Calculated properties

According to PBE, VFeB8 (P2/m) has a maximum local magnetic moment of 0.35 μB, a μ$_{0M}$ of 0.00 T, a magnitude of the spin polarisation P at the Fermi energy of 0.0 % and an energy change from FM to the most stable non-FM ordering of -1 meV per magnetic atom. According to HSEsol, CuSiB6 (Pbcn) has a magnetic moment per atom of 0.00 μB/atom. At the r2SCAN level, Cs$_2$ScGaF$_6$ (Pm) shows a volumetric mass density of 3.97 g/cc. According to r²SCAN+U, LiMnWF6 (P-421m) has a maximum local magnetic moment of 4.21 μB, a μ$_{0M}$ of 0.00 T and an energy change from FM to the most stable non-FM ordering of -6 meV per magnetic atom. At the PBE level, TaRuB (Pmma) shows a compression modulus of 291 GPa. At the r2SCAN level, LaIr$_3$Si$_2$ (Imma) (spin-restricted) shows a volumetric mass density of 12.84 g/cc, a cohesive energy of 6.81 eV/atom and a total density of states (TDOS) at E$_F$ of 0.21 per eV per atom. According to r2SCAN, FeNiPt$_2$ (I4/mmm) has a magnetic moment per atom of 1.24 μB/atom. At the HSE06 level, Cs2Rb4SbP (R-3m) shows a calculated min. direct gap of 1.71 eV. According to PBE, BaAlSiH (P3m1) has a calculated band-gap energy of 0.72 eV. According to r2SCAN, VCoGa$_8$ (Pm$\bar{3}$m) has a formation energy from the elements of -0.18 eV/atom. At the r2SCAN level, VFe$_3$N (P4/mmm) shows a volume of 10.9 Å3/atom. Experiment gives CdAl2Se4 (I-4) a band gap of 3.08 eV (13 K, optical energy gap). At the HSE06 level, CdAl$_2$Se$_4$ (cadmium aluminum selenide) (Pmm2) shows a calculated band-gap energy of 1.83 eV. According to PBE, CoH (Fm-3m) has a magnetic moment per atom of 0.60 μB/atom. In the lab, Al0.5In0.5P (alloy, F-43m) shows a smallest direct gap of 2.69 eV (film, 5 K). At the HSE06 level, InAlP$_2$ (I$\bar{4}$2d) shows a calculated band-gap energy of 2.35 eV. At the r2SCAN level, NaGdCl4 (P-1) shows a volume of 25.7 Å3/atom. According to r2SCAN, Cs3CuO3 (Cmcm) has a formation energy from the elements of -1.13 eV/atom.